Simulation summary

SnZrNb2S8 (P2/m), neutral Sn-on-Nb antisite (site 2 of 2), 24-atom cell by rVV10 -> DOS within ~0.4 eV of E<sub>F</sub> 0.407 states/eV per atom
ZrRhAs (P31m), neutral Rh vacancy, 27-atom cell, from the pure elements by SevenNet-l3i5 (machine-learned potential) -> formation energy 1.02 eV
TlRbC<sub>2</sub>O<sub>6</sub> (R-3), neutral H in an interstitial position (H<sub>i</sub>), 30-atom supercell, elemental reference states by HSE06 -> formation energy 0.11 eV
strontium hafnium platinum oxide Sr<sub>2</sub>HfPtO<sub>6</sub> (C2/m), neutral Sr vacancy (V<sub>Sr</sub>), periodic cell with 30 atoms by MS0 (remark: doubtful: the moment doesn't fit the electron count, so bands are partly filled on this k-mesh) -> total spin magnetic moment of the cell 1.643 μB, largest single-site spin moment (m<sub>max</sub>) 0.287 μB
intermetallic IrCo<sub>2</sub>Ni, film with its surfaces parallel to the (11-20) planes, approximately 8 Å thick by HISS -> computed electronic band gap 0.00 eV
RbSrCl3 (Pnma), (001) surface, 3.8 Å film by r²SCAN -> nearest-neighbor distance averaged over all atoms 2.862 angstrom, slab thickness between the outermost nuclei 2.123 angstrom, minimum interatomic distance 2.751 angstrom
(110) intermetallic Ti<sub>4</sub>MnCo<sub>5</sub> surface (P4/mmm), 4.2 Å thin film by GGA-PBEsol -> E<sub>surf</sub> 2.13 J/m^2
zirconium lead arsenide Zr<sub>5</sub>Pb<sub>3</sub>As (P6<sub>3</sub>/mcm), Zn incorporated on the As sublattice (Zn<sub>As</sub>), 1 in every 4 substituted by r²SCAN -> substitution energy E<sub>sub</sub> 1.46 eV
Cs<sub>2</sub>NH<sub>5</sub> (Cm), neutral H vacancy (V<sub>H</sub>) (site 1 of 4), periodic cell with 32 atoms by HSE06 -> avg. 1NN radial relaxation around the defect (+ outward, − inward) 0.143 angstrom, max. displacement of host atoms 0.171 angstrom
ordered Ge<sub>0.375</sub>Si<sub>0.625</sub> (I-42m), P incorporated on the Ge sublattice (P<sub>Ge</sub>) (site 1 of 2), 1 in every 12 substituted by r²SCAN -> computed width of the largest electronic gap close to E<sub>F</sub> 0.486 eV, computed gap between the highest occupied and lowest unoccupied levels 0.000 eV
(010) intermetallic Ti<sub>2</sub>W surface (P2<sub>1</sub>/m), 8.9 Å thin film by GGA-PBEsol -> DOS within ~0.2 eV of E<sub>F</sub> 1.316 states/eV per atom
(11-20) intermetallic MgZnIn surface (P-6m2), 9.3 Å thin film by r²SCAN -> work function Φ 4.17 eV
GaInPAs (P2), neutral In on the As site (In<sub>As</sub>) (site 2 of 2), 24-atom supercell, elemental reference states by PET-OMat-S (machine-learned potential) -> formation energy 2.04 eV
marrite (PbAgAsS<sub>3</sub>) by HSE06 -> unit-cell parameter a 6.083 angstrom, lattice parameter b 12.72 angstrom, c 7.476 angstrom, ρ<sub>calc</sub> 5.580 g/cm3, nearest-neighbor distance averaged over all atoms 2.392 angstrom, lattice parameter β (conventional cell) 89.04 °; vs observed: a = 5.985 Å (back-reflection Weissenberg XRD, on the paper's own axes), density = 5.822 g/cm³ (marrite, monoclinic, calculated from X-ray cell)
Zn<sub>2</sub>Cu<sub>4</sub>SiGeS<sub>8</sub> (Amm2) by HSE06 -> computed electronic band gap 2.02 eV
Zr3TiMo4Ge4 (Pm) by LDA (remark: doubtful: it includes the strain energy of another functional's geometry) -> formation enthalpy -0.60 eV atom⁻¹
RuIr2Co (P4/mmm), (110) surface, 7.5 Å film by BLYP (remark: doubtful: it includes the strain energy of another functional's geometry) -> E<sub>surf</sub> 2.31 J/m^2
Co<sub>4</sub>Fe<sub>2</sub>Si<sub>3</sub>Ge (Pmm2) by OFR2 (remark: doubtful: it includes the strain energy of another functional's geometry) -> formation enthalpy -0.32 eV atom⁻¹
scandium iridium oxide Sc<sub>3</sub>IrO<sub>6</sub> (R-3), neutral Sc vacancy (V<sub>Sc</sub>), periodic cell with 40 atoms by r²SCAN (remark: doubtful: two programs disagree under PBEsol) -> total spin magnetic moment of the cell 3 μB
titanium rhodium phosphide TiRhP (P-62m), (10-10)-oriented surface, 5.4 Å thin film by vdW-DF-cx (remark: doubtful: the cell's symmetry or starting geometry may have kept it from a lower structure) -> electron affinity 3.62 eV
Pt7Au2 (P-31m) by TM -> computed electronic band gap 0.00 eV
niobium nickel silicide Nb<sub>2</sub>Ni<sub>3</sub>Si (R-3m) by SCAN -> DOS within ~0.4 eV of E<sub>F</sub> 1.167 states/eV per atom
SnZrS<sub>3</sub>Se (Pmn2<sub>1</sub>), nanosheet, 1 layer thick by HISS+SOC (remark: doubtful) -> valence band maximum below the vacuum level 7.21 eV
(100) intermetallic Mg<sub>5</sub>LaY<sub>2</sub> surface (I4/mmm), 10.6 Å thin film by HSE06 (remark: doubtful: it includes the strain energy of another functional's geometry) -> E<sub>surf</sub> 0.98 J/m^2
(001) intermetallic CaAuAl<sub>2</sub> surface (Cmcm), 3.5 Å thin film by HSE06 -> work function Φ 3.78 eV
NaSeAsS (Cc), Rb substituting for Na, 1 in 8 by SCAN (remark: doubtful: it includes the strain energy of another functional's geometry) -> substitution energy E<sub>sub</sub> 0.23 eV
In<sub>2</sub>AuPt<sub>2</sub>La<sub>3</sub>Mg (Amm2) by GGA-PBEsol -> Debye temperature (elastic) 201.4 K
VH<sub>4</sub>O<sub>2</sub>ICl (Cm) by GGA-PBEsol (remark: not the ground state; doubtful: the cell and its end members may not have kept one structure) -> mixing energy relative to VH<sub>4</sub>O<sub>2</sub>Cl<sub>2</sub> and VH<sub>4</sub>O<sub>2</sub>I<sub>2</sub> in the C2/m structure 21.05 meV atom⁻¹
anatase TiO2 (I41/amd), (101) surface, 3.5 Å film by HSE12s -> computed lowest direct bandgap 5.501 eV; vs observed: bulk TiO2 (anatase, I41/amd): smallest direct gap = 3.5 eV
(0001) intermetallic MgNi<sub>2</sub>Cu<sub>3</sub> surface (R-3m), 12.5 Å thin film by r2SCAN+rVV10 -> computed electronic band gap 0.00 eV
Ta2W2S7Te (P1), neutral Ta vacancy (6-fold site), 24-atom cell by r2SCAN+D3(BJ)-ATM -> DOS within ~0.4 eV of E<sub>F</sub> 0.385 states/eV per atom
ScNi2Zn10 (P-1), Co substituting for Ni, 1 in 4 by HSE06 -> substitution energy E<sub>sub</sub> 1.25 eV